1. AlCrMoC [P63mc, hexagonal], Vac_Cr^{×} defect, 32-atom simulation cell, with respect to the elemental phases: r2SCAN (remark: doubtful: it includes the strain energy of another functional's geometry) defect formation enthalpy ΔHf 1.1 eV
2. GaInS2, Vac_S^{×} defect (next to 3 In) in a sheet, 36-atom simulation cell, with respect to the elemental phases: PBEsol defect formation enthalpy ΔHf 1.8 eV
3. Re3Ni [P63/mmc], (0001) surface, 4.4 Å film: optB88-vdW near-Fermi-level density of states (DOS, window half-width ≈ 0.2 eV) 1.347 states/eV per atom
4. FeCo3PtNi3 [P-4m2], Cu substituting for Co (next to 4 Co, 4 Ni and 4 Pt), 1 in 12: PBEsol ΔE_sub 0.1 eV
5. Pb3STe2 [P-3m1], (10-10) surface, 15.6 Å film: HSE03 ionisation energy 4.8 eV
6. Ni2CoSi6(11-20) [P-3m1, trigonal], 3.8 Å slab: WC electron work function 4.5 eV
7. TiHfB4 [P6/mmm, hexagonal], Vac_Ti^{×} defect, 24-atom simulation cell, with respect to the elemental phases: SCAN (remark: doubtful: it includes the strain energy of another functional's geometry) defect formation enthalpy ΔHf 5.7 eV
8. alpha-GeSe [Pnma, orthorhombic]: LDA mean atomic volume 22 Å^3/atom [lab value: volume 22.57 Å³/atom (diffraction)]
9. rock-salt NbC [Fm-3m]: SCAN near-Fermi-level density of states (DOS, window half-width ≈ 0.4 eV) 0.355 states/eV per atom
10. layered hexagonal AlN [P63/mmc], neutral Al interstitial, 48-atom cell, N-rich: r2SCAN (remark: doubtful: it includes the strain energy of another functional's geometry) defect formation enthalpy ΔHf 15.3 eV
11. HgBa(110) [Pm-3m, cubic], 17.3 Å slab: PBEsol surface energy per unit area 0.5 J/m²
12. GeSi5N8 [Pm], Bi substituting for Si (site 5 of 5), 1 in 15: PBE (remark: doubtful) ΔE_sub 7.6 eV